First-principles data

According to WC, wurtzite boron monophosphide [P6_3mc] has a calculated min. direct gap of 2.723 eV. In experiments on BP (F-43m), the smallest direct gap is 4.25 eV (film, photo- and electroreflectance).

At the PBEsol level, a sheet of Mo2ReS3Se3 (-0.75% biaxial strain in its plane) (remark: doubtful) shows a workfunction of 4.08 eV.

According to PBEsol, W2MoO9 [Cmmm] (+3.38% shear strain between [010] and [100]) has a mean NN distance of 1.898 Å, a shortest W nearest-neighbour distance of 1.888 Å and a longest center-to-vertex distance in the W coordination polyhedron of 1.926 Å.

At the r2SCAN level, Ga3PAs2 [P3m1] (remark: doubtful: it includes the strain energy of another functional's geometry) shows a ΔEf of -0.46 eV/atom.